Calculated properties

CdSe₂Zn (P4̄m2, No. 115) was studied in revPBE, where its mean atomic volume equals 27.2 Å3/atom.
C₃Si₅ (P4̄3m, No. 215) was studied in DFT (PBE), where its mean atomic volume equals 12.7 Å3/atom.
Within DFT (PBE), the (010) surface of monoclinic HfO2 (P21/c) (10.4 Å film) is found to have an ionization potential (IP) of 3.68 eV.
Within SevenNet-l3i5 (machine-learned potential), a (001)-oriented Ge surface (slab thickness 8.5 Å, H-passivated) is found to have a γ (relative to bulk and molecular H₂) of 0.703 J/m².
Within SevenNet-0 (machine-learned potential), a (111)-oriented Bi₃Sr surface (Pm3̄m, No. 221) (thickness t = 5.8 Å) is found to have a γ_surf of 0.23 J/m².
Within rVV10, 2H-MoTe₂ is found to have a formation energy of -0.18 eV per atom. Experimentally, MoTe2 (P21/m) has a formation enthalpy of -84 kJ/mol (powder, 298.15 K, quoted from O'Hare and Hope).
a (110)-oriented InN₃ScY surface (I4mm, No. 107) (thickness t = 7.0 Å) was studied in DFT (PBEsol), where its calculated energy gap equals 0.86 eV.
NiW₂ (I4/mmm, No. 139) was studied in DFT (PBEsol), where its DOS within ~0.2 eV of EF equals 1.341 states/eV per atom and its mean Fermi velocity ⟨vF⟩ equals 2.121 10⁵ m/s.